## ordered Ta1.5Nb1.5C2 in P3m1, No. 156
LDA results
remark: doubtful: the average over energy may be far from the value at the Fermi level itself, and can even change the other way
density of states within about 0.2 eV of the Fermi level: 0.649 states/eV per atom

## MnTe (manganese telluride) in P63/mmc, No. 194, biaxial ε∥ = +3.6%, (0001) plane
LDA results
remark: doubtful
density of states within about 0.2 eV of the Fermi level: 0.271 states/eV per atom

## hcp Cu
PBEsol results
density of states within about 0.2 eV of the Fermi level: 0.323 states/eV per atom
mean Fermi velocity: 9.636 10⁵ m/s

## BiFeO3 (bismuth iron oxide) in R3c, No. 161, biaxial ε∥ = -1.5%, (0001) plane
PBEsol results
remark: not the ground state
density of states within about 0.2 eV of the Fermi level: 0.577 states/eV per atom
spin polarisation near the Fermi level: -63.34 %
largest spin moment on one atom: 2.516 μB
energy relative to the unstrained cell: 4.313 meV/atom
mean in-plane stress, positive in tension: -4.088 GPa
observed: unstrained BiFeO3 (rhombohedrally distorted perovskite, R3c): ordered moment 4.11 μB (single crystal, for Fe)

## AgCu2Ge (silver copper germanide) in Pm, No. 6
LAK results
density of states within about 0.2 eV of the Fermi level: 0.249 states/eV per atom

## CoCrS2Cl2, sheet
PBEsol results
remark: doubtful
density of states within about 0.2 eV of the Fermi level: 0.204 states/eV per atom
spin polarisation near the Fermi level: 34.84 %

## Ta3Nb3Si4 in Amm2, +0.8% biaxial strain in the (001) plane
r2SCAN results
density of states within about 0.2 eV of the Fermi level: 0.579 states/eV per atom
energy relative to the unstrained cell: 2.378 meV/atom
mean in-plane stress, positive in tension: 3.065 GPa

## MoTaS2Te2 in P3m1, No. 156, biaxial ε∥ = +2.4%, (0001) plane
RPBE results
density of states within about 0.2 eV of the Fermi level: 0.541 states/eV per atom

## A15 Cr3Si, at 16 GPa
SCAN results
density of states within about 0.2 eV of the Fermi level: 0.593 states/eV per atom

## L12 NiFe3
PBE results
density of states within about 0.2 eV of the Fermi level: 1.339 states/eV per atom
mean Fermi velocity: 2.717 10⁵ m/s
spin polarisation near the Fermi level: 2.73 %
largest spin moment on one atom: 2.040 μB

## ordered PtGe0.5Si0.5 in P4/mmm, No. 123
r2SCAN results
density of states within about 0.2 eV of the Fermi level: 0.437 states/eV per atom
mean Fermi velocity: 6.907 10⁵ m/s

## NbMoSe4 (niobium molybdenum selenide) in P-6m2, No. 187
PBEsol results
density of states within about 0.2 eV of the Fermi level: 0.468 states/eV per atom